rhombohedral ZnGaAsTe (R3m) by HSE06 -> calculated least direct gap 0.79 eV
scheelite-type calcium selenate by HSE06 -> calculated least direct gap 5.96 eV, density 4.05 g/cm³, energy above competing phases 13 meV/atom [lab value: density = 3.93 g/cm³ (tetragonal)]
orthorhombic barium metaniobate (Amm2) by r2SCAN -> calculated least direct gap 3.02 eV [lab value: BaNb2O6 (C2221): band gap = 3.77 eV (powder, diffuse reflectance)]
LiNbNi2Sb2 (I-42d) by HSE06 -> calculated least direct gap 0.88 eV
Na2Fe2F13 (P-1) by r2SCAN -> calculated least direct gap 2.27 eV
rhombohedral GeS2Br6F6 (R-3m) by r2SCAN+D4 -> calculated least direct gap 2.63 eV
orthorhombic RbLuHfO4 (Pbcm) by HSEsol -> calculated least direct gap 5.51 eV, calculated band gap with spin-orbit coupling 5.35 eV, density 6.71 g/cm³, energy above competing phases 34 meV/atom
szomolnokite (FeSO4·H2O) by r2SCAN -> calculated least direct gap 1.35 eV
monoclinic HgPtS2 (C2/m) by HSE06 -> calculated least direct gap 1.93 eV
NaBaN (P4/nmm) by HSE06 -> calculated least direct gap 0.68 eV
tetragonal BeB2Se4 (I-4) by r2SCAN -> calculated least direct gap 2.41 eV
rhombohedral bismuth orthoborate (R3c) by HSE06 -> calculated least direct gap 4.69 eV, calculated band gap with spin-orbit coupling 3.36 eV, density 6.73 g/cm³, energy above competing phases 19 meV/atom
chalcopyrite zinc silicon phosphide by HSE06 -> calculated least direct gap 2.00 eV, density 3.38 g/cm³ [lab value: smallest direct gap = 2.96 eV (chalcopyrite, 298 K, at Gamma), density = 3.39 g/cm³ (X-ray)]
orthorhombic EuGaBS4 (Ama2) by r2SCAN -> calculated least direct gap 0.31 eV
O3-type sodium cobalt oxide, treated as non-magnetic by r2SCAN -> calculated least direct gap 1.86 eV
orthorhombic K3P11 (Pbcn) by HSE06 -> calculated least direct gap 2.78 eV, density 1.90 g/cm³, energy above competing phases -22 meV/atom